Calculated properties

According to DFT-r2SCAN, C40 TaGe2 (at 5 GPa) has a mean atomic volume of 15.6 A^3/atom. Experiment gives TaGe2 (P6222) at ambient pressure a volume of 15.79 Å³/atom (diffraction).
At the DFT (LDA) level, hexagonal diamond Si (P63/mmc) (+1.5% biaxial strain in the (0001) plane) shows a mean atomic volume of 20.1 A^3/atom. In the lab, unstrained Si (Fd-3m) shows a volume of 20.02 Å³/atom (298 K, diffraction).
At the TM level, monoclinic ZrO2 (at 5 GPa) shows a mean atomic volume of 11.3 A^3/atom. Experimentally, ZrO2 (P21/c) at ambient pressure has a volume of 11.73 Å³/atom (298 K, diffraction).
According to SevenNet-0 (machine-learned potential), K2HfF4BrCl (Cm, no. 8) (at 3 GPa) has a mean atomic volume of 19.8 A^3/atom.
According to optB88-vdW, In4SbBi3 (P-43m, no. 215) has a mean atomic volume of 39.9 A^3/atom.
At the SOGGA level, YLaAl4 (F-43m, no. 216) shows a mean atomic volume of 20.7 A^3/atom.
At the optPBE-vdW level, MoWIrNi (Fmmm, no. 69) shows a mean atomic volume of 14.4 A^3/atom.
According to DFT-PBEsol, Pb3SnO6 (R-3, no. 148) (at 6 GPa) has a mean atomic volume of 13.7 A^3/atom.
At the GFN1-xTB (tight binding) level, Nb2S (P4/nmm) (remark: doubtful: it relaxed to a cell whose proportions differ from the given one's by over 8%) shows a mean atomic volume of 16.9 A^3/atom.
According to rVV10, In2GeCl2Br2 (Immm) has a mean atomic volume of 30.2 A^3/atom.
According to r2SCANh, ScBiS3 (R3c, no. 161) has a mean atomic volume of 23.9 A^3/atom.
According to DFT-PBEsol, GeSi5C6 (P3m1) has a mean atomic volume of 10.6 A^3/atom.